Compound, Symmetry, Case, Functional, Remark, Result, observed
Cu₂ZnI₄, P-42m, -, hybrid DFT (HSE06), -, computed energy gap 2.76 eV, "Cu2ZnI4 (I-42m): band gap 3.1 eV (film, optical absorption)"
KBaBiWO₆, F-43m, -, PBEsol0, -, computed energy gap 3.69 eV, -
ordered In₀.₇₅Al₀.₂₅As₀.₅Sb₀.₅, P3m1, -, DFT (r2SCAN), -, lowest optical phonon frequency at Γ (imaginary shown as negative) 28.74 cm^-1, -
TaPd₂In, P4/mmm, -, DFT (r2SCAN), doubtful, ρ(300 K) 21.7 μΩ-cm, -
Sc₄In₂AsTe, Cmmm, -, DFT (r2SCAN), -, lowest optical phonon frequency at Γ (imaginary shown as negative) 67.29 cm^-1, -
YAuS₂, R-3m, -, evGW0@PBEsol, -, computed energy gap 3.04 eV, -
Zn4STe3, Cm, -, optB88-vdW, -, E_form -0.52 eV per atom, -
VFe₂ZnN, P4/mmm, -, SCAN, not the ground state; doubtful: it includes the strain energy of another functional's geometry, E_form -0.31 eV per atom, -
ordered In₀.₁₂₅Ga₀.₅Al₀.₃₇₅P, R3m, -, PET-OMat-S (machine-learned potential), -, "mean κ_lat (T = 300 K) 28.84 W/(m·K); lattice thermal conductivity κ_⊥ (normal to c) at room temperature 36.24 W/(m·K); κ_L along the c axis at room temperature 14.04 W/(m·K); mean phonon thermal conductivity κ_ph at room temperature, excluding phonon-isotope scattering 29.56 W/(m·K)", -
LaFClI, R3m, +1.5% biaxial (0001) strain at constant perpendicular cell length, rVV10, -, computed energy gap 2.71 eV, -
RuZn₂Ga, P6₃/mmc, -, PET-OMat-S (machine-learned potential), without LO-TO splitting, highest phonon wavenumber at q = 0 (without LO–TO splitting) 255 cm^-1, -
Pd₇Sb, Fm-3m, -, hybrid DFT (HSE06), without LO-TO splitting, highest phonon wavenumber at q = 0 (without LO–TO splitting) 222 cm^-1, -
strontium peroxide, I4/mmm, -, DSH, -, computed energy gap 6.80 eV, -
MoCoRh5Pb, Pmmm, -, DFT (LDA), -, DOS within ~0.2 eV of E_F 0.783 states/eV per atom, -
ordered Sn₀.₄Ge₀.₆Se₀.₂Te₀.₈, Imm2, -, DFT (r2SCAN), doubtful: the gap is so narrow that the bands may be crossed or inverted, computed energy gap 0.12 eV, -
In₂ScAlO₆, R-3, -, DFT (PBEsol), -, mean atomic volume 11.2 Å^3/atom, -